{"formula": "tetragonal SrVO2Se", "sg": "P4/mmm", "xc": "PBEsol", "density of states within about 0.2 eV of the Fermi energy [states/eV per atom]": 0.447}
{"formula": "orthorhombic AgAu2", "sg": "Cmcm", "case": "-1% biaxial strain parallel to (001)", "xc": "PBE", "density of states within about 0.2 eV of the Fermi energy [states/eV per atom]": 0.290, "strain energy [meV per atom]": 1.356, "mean in-plane stress (negative in compression) [GPa]": -1.199}
{"formula": "cubic Be4CuZn", "sg": "F-43m", "xc": "PBE", "density of states within about 0.2 eV of the Fermi energy [states/eV per atom]": 0.153}
{"formula": "MoNbN2", "sg": "P4/mmm", "xc": "PBEsol", "density of states within about 0.2 eV of the Fermi energy [states/eV per atom]": 0.602, "average band velocity magnitude at EF [10⁵ m/s]": 5.715}
{"formula": "hexagonal Ta2NbN3", "sg": "P-6", "case": "at the lattice parameters of Ta2VN3", "xc": "PBE", "density of states within about 0.2 eV of the Fermi energy [states/eV per atom]": 0.091}
{"formula": "cubic VFe2Al", "sg": "Fm-3m", "case": "uniaxially strained by -1.5% along [001]", "xc": "WC", "remark": "doubtful", "density of states within about 0.2 eV of the Fermi energy [states/eV per atom]": 0.090}
{"formula": "monoclinic NbWS4", "sg": "Cm", "case": "(100) in-plane biaxial strain of +2.4%, no out-of-plane cell relaxation", "xc": "GFN1-xTB (tight binding)", "density of states within about 0.2 eV of the Fermi energy [states/eV per atom]": 0.819, "strain energy [meV per atom]": 11.20, "mean in-plane stress (negative in compression) [GPa]": 4.050}
{"formula": "NiIn2TiO6", "sg": "P-6m2", "xc": "r2SCAN", "density of states within about 0.2 eV of the Fermi energy [states/eV per atom]": 0.143}
{"formula": "tetragonal LaCo2Ge2", "sg": "I4/mmm", "xc": "MS2", "density of states within about 0.2 eV of the Fermi energy [states/eV per atom]": 0.452}
{"formula": "AgGaSSe", "case": "isolated sheet", "xc": "PBE+D4", "density of states within about 0.2 eV of the Fermi energy [states/eV per atom]": 0.641}
{"formula": "cubic tetranickel nitride", "sg": "P-43m", "case": "-1% biaxial strain parallel to (001)", "xc": "PBEsol", "density of states within about 0.2 eV of the Fermi energy [states/eV per atom]": 0.889, "strain energy [meV per atom]": 0.244, "mean in-plane stress (negative in compression) [GPa]": -0.338}
{"formula": "Ga4P3Bi", "sg": "P-4m2", "xc": "revPBE", "remark": "doubtful", "density of states within about 0.2 eV of the Fermi energy [states/eV per atom]": 0.023}
{"formula": "rhombohedral AuAgAl", "sg": "R3m", "case": "sheared by +1.2% between the [0001] and [11-20] axes", "xc": "PBE", "density of states within about 0.2 eV of the Fermi energy [states/eV per atom]": 0.268, "average band velocity magnitude at EF [10⁵ m/s]": 10.52, "strain energy [meV per atom]": 0.252, "shear stress [GPa]": 0.409}
{"formula": "tetragonal HfTiN2", "sg": "P4/mmm", "case": "uniaxially strained by +0.8% along [110]", "xc": "PBE", "density of states within about 0.2 eV of the Fermi energy [states/eV per atom]": 0.411, "average band velocity magnitude at EF [10⁵ m/s]": 7.365, "strain energy [meV per atom]": 1.145, "axial stress under uniaxial loading (tensile positive) [GPa]": 4.221}
{"formula": "rock-salt HfC", "sg": "Fm-3m", "case": "+1% biaxial strain in the (001) plane, other dimensions held", "xc": "PW91", "density of states within about 0.2 eV of the Fermi energy [states/eV per atom]": 0.141, "strain energy [meV per atom]": 4.667, "mean in-plane stress (negative in compression) [GPa]": 5.773}
{"formula": "trigonal InAl3N3As", "sg": "P3m1", "case": "at the lattice parameters of InGa3N3As", "xc": "r2SCAN+D3(BJ)", "remark": "doubtful: the k-mesh, or the interpolation on it, may be too coarse", "density of states within about 0.2 eV of the Fermi energy [states/eV per atom]": 0.112}
{"formula": "tetragonal AgCuAl2", "sg": "P4mm", "xc": "PBE", "density of states within about 0.2 eV of the Fermi energy [states/eV per atom]": 0.369}
{"formula": "hexagonal Cd3BiNAs2", "sg": "P-6m2", "case": "pressurized to 4.5 GPa", "xc": "LDA", "density of states within about 0.2 eV of the Fermi energy [states/eV per atom]": 0.237}
{"formula": "tetragonal Hf2Ag", "sg": "I4/mmm", "case": "pressurized to 3 GPa", "xc": "SCAN", "density of states within about 0.2 eV of the Fermi energy [states/eV per atom]": 0.363, "average band velocity magnitude at EF [10⁵ m/s]": 5.123}
{"formula": "orthorhombic NaCuInS3", "sg": "Imm2", "xc": "LDA (VWN)", "density of states within about 0.2 eV of the Fermi energy [states/eV per atom]": 0.446}
{"formula": "2H-barium cobaltate", "case": "+1% biaxial strain parallel to (0001)", "xc": "PBEsol", "density of states within about 0.2 eV of the Fermi energy [states/eV per atom]": 0.467, "spin polarisation of the electronic states near the Fermi level [%]": -96.09, "highest spin moment of any atom [μ_B]": 0.793, "strain energy [meV per atom]": 1.527, "mean in-plane stress (negative in compression) [GPa]": 2.171, "lab value": "BaCoO3 (P63/mmc): ordered moment = 0.53 μB (for Co, by neutron diffraction, on a powder)"}
{"formula": "monoclinic Pt3NiGeSi3", "sg": "Pm", "case": "sheared by +1.5% between the [001] and [010] axes", "xc": "PBE", "density of states within about 0.2 eV of the Fermi energy [states/eV per atom]": 0.282}
{"formula": "trigonal In2BAs3", "sg": "P3m1", "case": "uniaxially strained by -1% along [0001]", "xc": "PBE", "density of states within about 0.2 eV of the Fermi energy [states/eV per atom]": 0.066}
{"formula": "trigonal In2NAs", "sg": "P3m1", "xc": "revPBE", "density of states within about 0.2 eV of the Fermi energy [states/eV per atom]": 0.183, "average band velocity magnitude at EF [10⁵ m/s]": 3.925}
{"formula": "orthorhombic CoFe", "sg": "Cmmm", "xc": "PBEsol", "density of states within about 0.2 eV of the Fermi energy [states/eV per atom]": 0.915, "average band velocity magnitude at EF [10⁵ m/s]": 3.571, "spin polarisation of the electronic states near the Fermi level [%]": -62.31, "highest spin moment of any atom [μ_B]": 2.521, "total energy with respect to the CsCl structure type [meV per atom]": 41.34, "lab value": "CoFe (Pm-3m): ordered moment = 2.9 μB (for Fe)"}
{"formula": "monoclinic FeCoGeSi", "sg": "P2_1", "case": "+1% biaxial strain parallel to (001)", "xc": "PBE", "remark": "doubtful", "density of states within about 0.2 eV of the Fermi energy [states/eV per atom]": 0.348, "spin polarisation of the electronic states near the Fermi level [%]": -47.79}
{"formula": "monoclinic Ir2PtNiSi4", "sg": "Pm", "case": "-3% biaxial strain parallel to (100)", "xc": "r2SCAN", "density of states within about 0.2 eV of the Fermi energy [states/eV per atom]": 0.250, "strain energy [meV per atom]": 31.63, "mean in-plane stress (negative in compression) [GPa]": -12.18}
{"formula": "NbTaN2", "sg": "P-6m2", "case": "on the lattice of HfTaN2", "xc": "PBEsol", "density of states within about 0.2 eV of the Fermi energy [states/eV per atom]": 0.206, "average band velocity magnitude at EF [10⁵ m/s]": 4.851}
{"formula": "trigonal Au3In4Sn2", "sg": "P-3m1", "case": "uniaxially strained by +1.5% along [0001]", "xc": "LDA", "density of states within about 0.2 eV of the Fermi energy [states/eV per atom]": 0.380}
{"formula": "orthorhombic vanadia", "sg": "Cmmm", "case": "at the lattice parameters of Ta2O5", "xc": "AM05", "density of states within about 0.2 eV of the Fermi energy [states/eV per atom]": 0.339}
{"formula": "monoclinic TiTa2W2Cr", "sg": "C2/m", "case": "under uniaxial strain of +3.6% in the [100] direction, other dimensions fixed", "xc": "PBEsol", "density of states within about 0.2 eV of the Fermi energy [states/eV per atom]": 0.447, "strain energy [meV per atom]": 22.95, "axial stress under uniaxial loading (tensile positive) [GPa]": 12.41}
{"formula": "rhombohedral CuSnF6", "sg": "R-3", "xc": "PBEsol", "density of states within about 0.2 eV of the Fermi energy [states/eV per atom]": 0.509, "spin polarisation of the electronic states near the Fermi level [%]": -100, "highest spin moment of any atom [μ_B]": 0.768}